Computed values

At the PET-MAD-S 1.6 (machine-learned potential) level, a (11-20)-oriented ordered Hg0.8Zn0.2S surface in R3m (8.3 Å film) shows an E_surf of 0.23 J/m2.
According to PET-MAD-S 1.6+D3(BJ) (machine-learned potential), the (11-20) surface of 4H-ZnS in P63mc (7.6 Å film) has an E_surf of 0.67 J/m2.
According to DFT-LDA, the (100) surface of CoB in Pnma (10.2 Å film) (remark: doubtful) has an electronic DOS in a window of about ±0.2 eV centered on the Fermi energy of 0.549 states/eV per atom.
At the r2SCAN+D3(BJ) level, a neutral Se-on-W antisite (site 1 of 3) in W2SSe3 in P-6m2 (36-atom cell, from the pure elements) shows a defect formation enthalpy ΔHf of 5.28 eV.
According to PBE+D3(BJ), a 2D sheet of WSSe in P3m1 (4 layers) (remark: doubtful) has a work function of 3.27 eV.
According to MACE-MPA-0 (machine-learned potential), a (001)-oriented rock-salt PbTe surface in Fm-3m (9.6 Å film) has an E_surf of 0.19 J/m2.
At the r2SCAN+D3(BJ) level, Bi3SbTe6 in Cm shows an a-axis lattice constant of 21.04 angstrom, a lattice parameter b of 4.362 angstrom, a unit cell dimension c of 7.566 angstrom, a ρ of 7.296 g/cm³, a ⟨dNN⟩ of 3.059 angstrom and an angle between the a and c axes of the conventional cell of 96.85 degrees.
At the GGA-PBE level, BaSrHf2O6 in Fm-3m shows a Debye temperature derived from elastic moduli of 488.3 K.
According to GGA-PBE, YGaAlN3 in Cc has an average ε∞ of 5.855.
According to r²SCAN, Li2MgPb in Fm-3m has an a-axis lattice constant of 6.756 angstrom. As measured, it has a = 6.822 Å (diffraction).
At the DFT-LDA level, a 2D sheet of 1T-SnSe2 in P-3m1 (2 layers) shows a calculated band-gap energy of 0.51 eV. In the lab, SnSe2 (P-3m1) shows a band gap of 1.0 eV (n-type).
At the GGA-PBE level, a (110)-oriented cubic K2SiF6 surface in Fm-3m (5.8 Å film) shows an E_vac − E_CBM of 1.54 eV.
According to HSE06@PBE, a 2D sheet of Sb2Se3 in Pnma (2 layers) has an ionization potential of 5.24 eV. In the lab, Sb2Se3 (orthorhombic, Pbnm setting, Pnma) shows an ionisation energy of 5.13 eV ((100) face, XPS valence band edge and secondary electron cut-off).
According to GGA-PBE, the (11-20) surface of HfTaSi2 in R-3m (5.5 Å film) has an electronic DOS in a window of about ±0.2 eV centered on the Fermi energy of 0.660 states/eV per atom.
At the rVV10 level, ZrHfBr5Cl in Cm shows an electronic DOS in a window of about ±0.4 eV centered on the Fermi energy of 0.313 states/eV per atom.
According to GGA-PBE, a (110)-oriented ThSi2-type BaGe2 surface (8.4 Å film) has a work function of 2.79 eV.
According to GGA-PBE, a (100)-oriented GeZrO4 surface in Cmmm (6.6 Å film) has an ionization potential of 7.87 eV.
According to HSE06@PBE, a 2D sheet of ordered W0.5Mo0.5Se2 in Pm (2 layers) has a calculated band-gap energy of 1.68 eV. Experimentally, W0.5Mo0.5Se2 (monolayer, P63/mmc) has an optical gap of 1.63 eV (monolayer, 12 K, photoluminescence).
According to GGA-PBE, a (010)-oriented CoPtSi2 surface in Pmc2_1 (17.7 Å film) (remark: doubtful: it includes the strain energy of another functional's geometry) has an E_surf of 2.13 J/m2.
At the r²SCAN level, a C substitutional on N (C_N) (site 4 of 6) in Ga2AlN3 in Cm (16.7% C) shows a calculated maximum bandgap in the neighbourhood of the Fermi energy of 1.786 eV and a calculated highest occupied to lowest unoccupied eigenvalue gap of 0.000 eV. Experiment gives Ga2AlN3 (alloy, P63mc) a band gap of 4.09 eV (film, photoluminescence peak).
According to GGA-PBE, the (110) surface of AuCuCd2Pb2 in F222 (7.1 Å film) has a ⟨dNN⟩ of 2.771 angstrom, a separation of the film's two opposite outermost atomic planes of 6.407 angstrom and a smallest interatomic separation of 2.650 angstrom.
According to DFT-LDA, a 2D sheet of NiO8ICl in R3 (2 layers) (remark: doubtful) has an ionization potential of 7.92 eV.
At the GGA-PBE level, Mg3O2Se in P-3m1 shows a calculated highest occupied to lowest unoccupied eigenvalue gap of 0.000 eV.
At the GGA-PBEsol level, NiAl3 in R-3m shows an E_form of -0.24 eV per atom. Measurements on NiAl3 (ε, Pnma) find a formation enthalpy of -150.7 kJ/mol.